First-principles data

1. SrZn2N2 in P-3m1: HSE06 computed E_g (direct) 1.72 eV, bandgap calculated with spin–orbit coupling (SOC) 1.71 eV; vs measured: band gap 1.6 eV (powder)
2. Ba2Si in Pnma: HSE06 computed E_g (direct) 0.32 eV, mass per unit volume 4.34 g/cm³, E_compound − E_competing phases -33 meV per atom